Computed values

Crystal; Symmetry; System; Functional; Remark; Theoretical E_gap [eV]; expt.
monoclinic GaAlO3; C2/m; (100) surface, 5.8 Å film; DFT-PBEsol; -; 3.10; GaAlO3 (alloy, R-3c): band gap 6.45 eV (film, XPS energy-loss onset)
rutile-type silica (1 1 0); -; 8.9 Å film; DFT-PBEsol; -; 3.58; bulk SiO2 (P42/mnm): optical gap 8.75 eV (single crystal, 290 K, optical absorption threshold)
1T-Sc2CCl2; -; ultrathin sheet, 2 layers; HSEsol; -; 1.63; -
ordered Mg0.25Cd0.25Zn0.5O (0 1 0); Cm, No. 8; 6.8 Å film; HSE06@PBE; -; 2.96; -
ordered AlP0.5As0.5 (1 1 0); Pmn21, No. 31; 3.4 Å film; HSE06@PBE; -; 3.47; -
ordered Sc0.5In0.5N; P3m1, No. 156; -; B3LYP+D3(BJ)-ATM; -; 2.85; -
B11 TiAg; P4/nmm; (110) surface, 8.1 Å film; WC; -; 0.00; -
Nb; Im-3m; (110) surface, 9.2 Å film; DFT-PBEsol; -; 0.00; bulk Nb (Im-3m): band gap 0 eV (a metal, no gap)
ordered Mg0.75Cd0.25O; Pm-3m, No. 221; -; DFT-PBEsol; -; 1.05; -
ordered W0.6Mo0.4 (1 1 0); C2/m, No. 12; 8.4 Å film; DFT-PBE; -; 0.00; -
cobalt monophosphide; -; (100) thin film, about 8 Å thick; WC; -; 0.00; -
Sr3CrN3; P63/m; (0001) surface, 13.0 Å film; DFT-r2SCAN; doubtful: a reported test of magnetic order or of stability may not show what is said of it; 0.00; -
zinc-blende GaAs; F-43m; (110) surface, 8.0 Å film; LAK; -; 1.46; bulk GaAs (cubic, F-43m): band gap 1.42 eV (direct)
AlCu; -; (001) thin film, about 13 Å thick (on the ordered crystal's own axes), with Au for the outermost Cu; DFT (LDA); -; 0.00; -
ordered Mg0.5Zn0.5O (11-20); P3m1, No. 156; 8.2 Å film; optB86b-vdW; -; 2.15; Mg0.5Zn0.5O (alloy, P63mc): band gap 4.5 eV (film)
ordered SnS1.75Se0.25; P3m1, No. 156; -; PBE+D2; -; 0.77; -
ordered Ga0.5Al0.5As (11-20); R3m, No. 160; 8.0 Å film; DFT-HSE06; -; 1.74; -
silicon carbide; P63/mmc, No. 194; -; revPBE; -; 0.00; SiC (4H, P63mc): band gap 3.23 eV (approximate)
Hf2TiC3 (10-10); P-3m1, No. 164; 8.3 Å film; DFT (LDA); -; 0.00; -
Pt2HgTe3; P-3m1, No. 164; -; PW91; -; 0.00; -
Ga3NO3; P63/m; -; HSE06@PBE; -; 1.44; -
Au2SiP2; Cmcm, No. 63; -; DFT (LDA); -; 0.00; -
chromium disilicide; P6422, No. 181; -; DFT-HSE06; -; 1.41; band gap 0.3 eV (approximate value)
RuAl2Co (1 1 0); Fm-3m, No. 225; 8.2 Å film; DFT-PBEsol; -; 0.00; -
hafnium; -; (10-10) thin film, about 11 Å thick, with W for the outermost Hf; DFT-PBEsol; -; 0.00; -
NaLiCl2; R-3m; (11-20) surface, 7.5 Å film; DFT-PBEsol; -; 4.79; -
gold (0 0 1); -; 12.4 Å film; DFT-PBEsol; -; 0.00; bulk Au (Fm-3m): band gap 0 eV (a metal, no gap)
cubic perovskite BaNbO3; -; -; DFT-HSE06; -; 0.00; -
BaSrGaVO6; F-43m; -; PBE0; -; 3.57; -
LaYAl2O6; R32, No. 155; -; HSE06@PBE; -; 6.68; -
ordered Cd0.75Hg0.25Cl1.25Br0.75; Cm, No. 8; -; GLLB-SC; -; 4.08; -
lithium zinc thiophosphate; I-4, No. 82; -; DFT-PBEsol; -; 2.56; optical gap 3.38 eV (at an unstated temperature)